- AuTeI [P2$_{1}$/c]: r²SCAN+rVV10 net magnetic moment μ 0.00 μ_B/atom
- NaCrS2 [R3m]: DFT (r2SCAN) ρ$_{calc}$ 3.19 g cm⁻³, cohesive energy 3.87 eV atom⁻¹; vs expt.: NaCrS2 (caswellsilverite, R-3m): density = 3.3 g/cm³ (calculated from cell, X-ray)
- LiSnF3 [R3m], compare: mixture: RPBE volume V from the Hammer–Hansen–Nørskov functional (RPBE) 23.30 Å³/atom, formation energy computed using the RPBE functional -2.464 eV atom⁻¹
- ZnSrSbH [Cm]: hybrid DFT (HSE06) computed lowest direct bandgap 2.19 eV, ρ$_{calc}$ 5.31 g cm⁻³, decomposition energy ΔE$_{d}$ (compound minus competing phases) 15 meV/atom
- ordered CsBa$_{0.5}$Sr$_{0.5}$Sb [P4/nmm]: r²SCAN+rVV10 enthalpy of formation -0.98 eV atom⁻¹
- Mn$_{3}$Ca$_{7}$F$_{20}$ [P2/m]: r²SCAN+U ρ$_{calc}$ 3.56 g cm⁻³, decomposition energy ΔE$_{d}$ (compound minus competing phases) 18 meV/atom
- SiAs$_{2}$ [P$\bar{3}$1m]: r²SCAN+rVV10 enthalpy of formation 0.01 eV atom⁻¹; vs expt.: SiAs2 (Pbam): formation enthalpy = -11.1 kJ/mol (298 K, direct synthesis drop calorimetry)
- Cu$_{2}$GdNaF$_{8}$ [I422]: DFT (r2SCAN) (remark: the magnetic order is undecided) largest local moment 6.87 Bohr magnetons, saturation magnetisation μ_0M_s 0.39 T, energy of the lowest non-ferromagnetic order relative to the ferromagnetic state -2 meV per magnetic atom
- scheelite VTmO$_{4}$: DFT (PBE) bulk modulus B$_{0}$ 149 GPa
- V$_{2}$Cu$_{2}$F$_{15}$ [P$\bar{1}$]: r²SCAN+U volume 13.1 Å³/atom
- ordered Na$_{0.5}$Li$_{0.5}$AlTe$_{2}$ [I$\bar{4}$2m]: HSEsol computed lowest direct bandgap 2.21 eV, ρ$_{calc}$ 3.95 g cm⁻³, decomposition energy ΔE$_{d}$ (compound minus competing phases) 58 meV/atom
- CaHBO3 [P21]: r²SCAN+rVV10 net magnetic moment μ 0.00 μ_B/atom